Calculated properties

We ran r2SCAN+rVV10 on a 2D slab of 4H-plumbous iodide (2 monolayers) and found that its IP is 6.60 eV.

When a (11$\bar{2}$0)-oriented surface of SrZn$_2$In (R3m, rhombohedral) (6.6 Å thick layer) is calculated with PBEsol, the specific surface energy is 0.76 J/m2.

We ran HSE06 on a (11$\bar{2}$0)-oriented surface of CoAu$_2$CuSn$_4$ (P3m1, trigonal) (10.3 Å thick layer) (remark: doubtful: it includes the strain energy of another functional's geometry) and found that its specific surface energy is 0.95 J/m2.

When a neutral $\mathrm{Sr_{In}}$ center in SrPd$_4$In (F$\bar{4}$3m, cubic) (24-atom simulation cell, with respect to the elemental phases) is calculated with r2SCAN+rVV10, the ΔE$_f$ is -0.69 eV.

When Ti substituting for Mn in MnCu2In (Fm-3m) (1 in 8) is calculated with PBEsol, the DOS within ~0.4 eV of E$_F$ is 0.439 states/eV per atom, the spin polarization near E$_F$ is 1.55 % and the max. atomic spin moment m$_s$ is 3.636 Bohr magnetons.

When the (110) surface of LaYInGa (F-43m) (10.5 Å film) is calculated with HSE06, the calculated E$_g$ is 0.00 eV.

When ordered Sn$_{0.125}$Ge$_{0.75}$Si$_{0.125}$ (I$\bar{4}$, tetragonal) is calculated with vdW-DF2, the calculated electronic gap between occupied and empty levels is 0.000 eV.

We ran HSE06 on the (10-10) surface of TiSiO4 (P63mc) (4.8 Å film) and found that its specific surface energy is 1.35 J/m2.

When Co$_2$ZnSi (Fm$\bar{3}$m, cubic) is calculated with vdW-DF3-opt2 (remark: doubtful: the average over energy may be far from the value at the Fermi level itself, and can even change the other way), the DOS within ~0.2 eV of E$_F$ is 0.673 states/eV per atom.

When a neutral $\mathrm{V_{Hf}}$ center (site 2 of 2) in TiHf$_2$NbC$_4$ (P2/m, monoclinic) (32-atom simulation cell, with respect to the elemental phases) is calculated with SCAN+rVV10 (remark: doubtful: it includes the strain energy of another functional's geometry), the ΔE$_f$ is 7.96 eV.

We ran r2SCAN+D3(BJ) on Ba$_3$PbO$_4$ (P4mm, tetragonal) and found that its cell volume per atom is 19.5 Å3/atom.

When ordered Mg$_{0.875}$Zn$_{0.125}$O (P4/mmm, tetragonal) is calculated with MGGAC, the calculated widest DOS gap near the Fermi level E$_F$ is 4.093 eV and the calculated electronic gap between occupied and empty levels is 4.093 eV.

When U$_2$Ni$_2$Sn (P4/mbm, tetragonal) is calculated with LDA, the magnetic moment is 0.30 Bohr magnetons per atom.

We ran HSE06 on a neutral Al-on-As antisite in Nb4AlC2As (P-6m2) (32-atom cell, from the pure elements) (remark: doubtful: it includes the strain energy of another functional's geometry) and found that its ΔE$_f$ is 1.11 eV.

When a $\mathrm{Pb_{As}}$ center in Nb$_3$AsTe$_3$ (P6$_3$/m, hexagonal) (substitution level 1/6) is calculated with HSE06, the DOS within ~0.4 eV of E$_F$ is 0.309 states/eV per atom.

We ran r2SCAN on WNi$_4$ (C2/m, monoclinic) and found that its cell volume per atom is 11.9 Å3/atom. In experiments on WNi4 (I4/m), the volume is 11.67 Å³/atom (diffraction).

When a $\mathrm{Hf_{Zr}}$ center in ZrAgIn$_2$ (P4/mmm, tetragonal) (substitution level 1/8) is calculated with SOGGA, the DOS within ~0.4 eV of E$_F$ is 0.401 states/eV per atom.

When the (11-20) surface of BaSrPdGa (R3m) (6.7 Å film) is calculated with HSE06 (remark: doubtful: it includes the strain energy of another functional's geometry), the specific surface energy is 0.53 J/m2.

When a neutral $\mathrm{V_{Zn}}$ center (site 3 of 6) in MgZn$_6$S$_7$ (R3m, rhombohedral) (42-atom simulation cell, with respect to the elemental phases) is calculated with r2SCAN+rVV10 (remark: doubtful: it includes the strain energy of another functional's geometry), the ΔE$_f$ is 4.73 eV.

We ran LDA on a neutral $\mathrm{V_{Br}}$ center (5-fold site) in Rb$_2$ZrBr$_6$ (I4/m, tetragonal) (36-atom host supercell) and found that its net spin magnetic moment per cell is 0.998 Bohr magnetons and its max. atomic spin moment m$_s$ is 0.284 Bohr magnetons.

When a (001)-oriented surface of AuAsTe (C2/m, monoclinic) (19.7 Å thick layer) is calculated with mTASK, the DOS within ~0.2 eV of E$_F$ is 0.164 states/eV per atom.

When a $\mathrm{Ga_{B}}$ center in Sc$_2$Ni$_6$B (Fm$\bar{3}$m, cubic) (substitution level 1/4) is calculated with mBEEF (remark: doubtful: it includes the strain energy of another functional's geometry), the substitution energy E$_{sub}$ is 0.93 eV.

When a $\mathrm{Co_{Pt}}$ center (10-fold site) in MoPt$_2$Si$_3$ (Pmc2$_1$, orthorhombic) (substitution level 1/8) is calculated with r2SCAN, the DOS within ~0.4 eV of E$_F$ is 0.197 states/eV per atom.

When AgInPtO$_4$ (Imma, orthorhombic) is calculated with HISS, the calculated widest DOS gap near the Fermi level E$_F$ is 2.755 eV and the calculated electronic gap between occupied and empty levels is 2.755 eV.

When a $\mathrm{Zr_{Ti}}$ center in half-Heusler TiRhSb (substitution level 1/8) is calculated with RS-DDH, the calculated widest DOS gap near the Fermi level E$_F$ is 1.160 eV and the calculated electronic gap between occupied and empty levels is 1.160 eV.

When NiAuIn4 (P4/mmm) is calculated with PBEsol, the wavenumber of the lowest-lying optical phonon at the Brillouin zone centre (negative if imaginary) is 76.15 1/cm.

When a neutral $\mathrm{V_{Hg}}$ center in CaHg$_2$ (P6/mmm, hexagonal) (36-atom host supercell) is calculated with LDA, the DOS within ~0.4 eV of E$_F$ is 0.528 states/eV per atom.

We ran HISS on the (10-10) surface of Mg3RuPd2Sn3 (P-62m) (13.1 Å film) (remark: doubtful: it includes the strain energy of another functional's geometry) and found that its specific surface energy is 1.10 J/m2.

We ran HSE06 on Cu$_2$ZnSiS$_2$Te$_2$ (C2, monoclinic) and found that its calculated widest DOS gap near the Fermi level E$_F$ is 1.817 eV and its calculated electronic gap between occupied and empty levels is 1.817 eV.

We ran SevenNet-0 (machine-learned potential) on Ag2HgSnSe4 (Pmn21) and found that its formation enthalpy is -0.26 eV per atom.

When M'-lutetium orthotantalate is calculated with r2SCAN, the formation enthalpy is -3.55 eV per atom.

We ran HSE06 on the (101) surface of Ca3MgAg2 (P4/mmm) (10.4 Å film) and found that its vacuum work function is 3.17 eV.